compound; space group; functional; volume per atom [A^3/atom]; experimental value
Ni₁₅Al₄As; P4/mmm; r²SCAN; 11.0; -
B11 ZrAg; P4/nmm; r²SCAN; 20.3; volume 19.85 Å³/atom (diffraction)